Computed values

MACE-MPA-0 (machine-learned potential) predicts that BAlSb2 (No. 115) (+2.4% [110] uniaxial strain, lateral dimensions fixed) has an E_strain of 3.476 meV per atom and a uniaxial stress (+ tensile, − compressive) of 1.942 GPa.
BLYP gives V2Ir3Cu3 (P-4m2) (at 20 GPa) an average DOS within approximately ±0.2 eV of the Fermi level of 0.944 states/eV per atom.
DFT (PBE) gives InBN2 (No. 160) a calculated smallest direct gap of 0.825 eV.
SevenNet-0 (machine-learned potential) predicts that Zr5Hf2N7 (No. 166) (-0.75% biaxial strain parallel to (0001)) has an E_strain of 1.425 meV per atom and a ⟨σ∥⟩ (tension positive) of -2.522 GPa.
r2SCAN meta-GGA predicts that Zn2SnGeO6 (R3) (+0.75% biaxial strain in the (0001) plane) has a calculated band gap Eg of 1.72 eV.
r2SCAN meta-GGA gives Hf6CN3 (No. 6) (-1.5% biaxial strain parallel to (100)) a unit cell dimension a of 5.611 Å, a b-axis length of 3.173 Å, a c-axis lattice parameter of 7.879 Å, a density ρ of 13.68 g/cc, a ⟨dNN⟩ of 2.240 Å and a shortest Hf–neighbor distance in the first coordination shell of 2.233 Å.
SevenNet-l3i5 (machine-learned potential) gives elemental silver (No. 225) a mean atomic volume of 18.1 Å³ per atom. Measurements on it find a volume of 17.05 Å³/atom (293 K, diffraction).
DFT (PBE) gives SbNb2AsO10 (No. 6) (+1.2% biaxial strain parallel to (001)) an average DOS within approximately ±0.4 eV of the Fermi level of 0.114 states/eV per atom, an E_strain of 3.151 meV per atom and a ⟨σ∥⟩ (tension positive) of 3.444 GPa.
PET-OMAD-S (machine-learned potential) gives Pb4CCl4 (No. 139) an isotropic shear modulus μ (Hill approximation) of 4.44 GPa, a Young's modulus (Voigt–Reuss–Hill average) of 12.91 GPa, an elastic modulus C11 of 62.39 GPa, an elastic modulus C12 of 44.39 GPa, an elastic modulus C13 of 41.29 GPa and an elastic modulus C33 of 54.39 GPa.
GLLB-SC predicts that hafnium orthosilicate (No. 65) (under an applied pressure of 5 GPa) has an electron effective mass m* of 0.61 m_0.
HSE06@PBE gives SnGeSSe (No. 26) (-1% biaxial strain parallel to (001)) a calculated band gap Eg of 0.83 eV.
DFT (PBE) gives Al2AsSb (No. 160) (-1.5% biaxial strain parallel to (0001)) a unit cell dimension a of 4.166 Å, a c-axis lattice parameter of 20.93 Å, a density ρ of 3.969 g/cc, a ⟨dNN⟩ of 2.529 Å, a shortest Sb–neighbor distance in the first coordination shell of 2.617 Å and a maximum distance from Sb to its first-shell neighbors of 2.686 Å.